DFT results

[DFT-LDA] tiemannite (HgSe), -1.5% strain applied along the [111] axis (remark: without LO-TO splitting): highest Γ-point phonon frequency = 139 cm⁻¹ [measured: unstrained HgSe (F-43m): highest zone-centre phonon = 133 cm⁻¹ (90 K, Raman scattering)]
[HSE12s] LaLuP2 (P4/mmm) (remark: without LO-TO splitting): highest Γ-point phonon frequency = 294 cm⁻¹
[DFT (PBEsol)] Zn6SeTe5 (R3): formation energy from the elements = -0.43 eV/atom
[HSE06+D3(BJ)] TiPt2S2Se4 (P3m1), under 4 GPa pressure: computed band gap = 0.00 eV
[PET-OMAD-S (machine-learned potential)] TiVInC (P-6m2): incompressibility = 136 GPa
[HSE06 hybrid DFT] RbSnInBr6 (P312): elastic tensor component C44 = 4.32 GPa, Γ-point frequency of the computational cell's topmost phonon branch = 175.3 cm⁻¹, ν_VRH = 0.359, polycrystalline longitudinal sound velocity = 2.047 km s⁻¹, transverse sound velocity vt of the polycrystalline aggregate = 0.961 km s⁻¹, Debye temperature derived from elastic moduli = 94.05 K
[r2SCAN+D3(BJ)] TiZrSSe3 (P1): cell volume per atom = 23.0 A^3/atom
[DFT (PBEsol)] Ag3NiAl4 (P4/mmm): lowest optical phonon frequency at Γ (imaginary shown as negative) = 44.89 cm⁻¹
[optB86b-vdW] YZrN2 (R-3m): formation energy from the elements = -2.01 eV/atom
[rVV10] Au2Al2SeTe3 (P3m1) (remark: without LO-TO splitting): highest Γ-point phonon frequency = 378 cm⁻¹
[r2SCAN+SOC] MgScPt (Cmcm): density of states within about 0.2 eV of the Fermi energy = 0.579 states/eV per atom
[PET-OMat-S (machine-learned potential)] Mn2OsSi (Pmmm): incompressibility = 175 GPa